Calculated properties

Ti3CN2 (No. 71) was studied in MACE-MPA-0 (machine-learned potential), where its B_0 equals 285 GPa.
Within PET-MAD-S 1.6 (machine-learned potential), wurtzite GaP (P63mc) (on the lattice of AlP) is found to have a B_0 of 74 GPa. Experiment gives unstrained GaP (F-43m) a bulk modulus of 88.7 GPa.
Within PBEsol, CoAuSn2 (No. 164) is found to have a density of states N(E) averaged over approximately E_F ± 0.2 eV of 0.554 states/eV per atom and a mean magnitude of the group velocity on the Fermi surface of 6.164 10⁵ m/s.
anti-CdCl2-type Cs2O ((0001) biaxial strain, ε = -1.2%) was studied in PBEsol, where its theoretical electronic band gap equals 0.98 eV. When unstrained Cs2O (R-3m) is measured, the band gap is 2.0 eV (approximate).
Within TPSS, PdCuSn8 (C222) (remark: doubtful: it includes the strain energy of another functional's geometry) is found to have a heat of formation of -0.16 eV/atom.
Within PW91, WNb3O8 (No. 47) is found to have a V/N of 11.8 Å^3/atom.
PrHg2 (No. 191) ([1-100]–[0001] shear strain: +1.2%) was studied in SevenNet-0 (machine-learned potential) (remark: not the ground state), where its energy difference ΔE with respect to the unstrained lattice equals 0.202 meV per atom and its shear stress equals 0.204 GPa.
Hf3Mo2WC3N3 (P31m) (-1% biaxial strain in the (0001) plane) was studied in PBEsol, where its V/N equals 10.8 Å^3/atom.
Within PBEsol, WRuIrCo (Pmmm) (+0.75% uniaxial strain along [100]) is found to have a density of states N(E) averaged over approximately E_F ± 0.2 eV of 0.531 states/eV per atom, a mean magnitude of the group velocity on the Fermi surface of 4.679 10⁵ m/s, an energy difference ΔE with respect to the unstrained lattice of 0.826 meV per atom and a uniaxial stress (+ tensile, − compressive) of 2.677 GPa.
GeH2 (No. 96) was studied in rev-vdW-DF2, where its length of lattice vector a equals 4.508 angstrom, its cell length c equals 7.548 angstrom, its crystal density equals 3.232 g/cm³, its average nearest-neighbour interatomic distance equals 1.668 angstrom, its minimum first-shell distance around H equals 1.668 angstrom and its maximum distance from H to its first-shell neighbors equals 1.668 angstrom.
Within PBE+D3(BJ), BiVS4 (P2/m) is found to have a net spin moment of 0.00 μ_B/atom.
MnFe2 (No. 69) ((010) biaxial strain, ε = +1.6%) was studied in MEAM (force field), where its energy difference ΔE with respect to the unstrained lattice equals 5.275 meV per atom and its average in-plane stress (σ_xx + σ_yy)/2 (tensile > 0) equals 4.302 GPa.
Ag2CO3 (No. 15) (constrained to the K2CO3 lattice) was studied in PBE, where its average nearest-neighbour interatomic distance equals 1.650 angstrom and its mean bond length between the Ag site and its 6 nearest neighbours equals 2.792 angstrom.
WSO6 (No. 99) was studied in PBE, where its V/N equals 12.7 Å^3/atom.
orthorhombic MgSiO3 perovskite (at 2.5 gigapascals) was studied in PBEsol, where its V/N equals 8.1 Å^3/atom. Measurements on MgSiO3 (Pnma) at ambient pressure find a volume of 8.14 Å³/atom (298 K, diffraction).
Within PBEsol, SrMgSe2 (No. 166) ((0001) biaxial strain, ε = -1.5%) is found to have an out-of-plane strain ε_⊥ for the (0001) orientation of 1.121 %.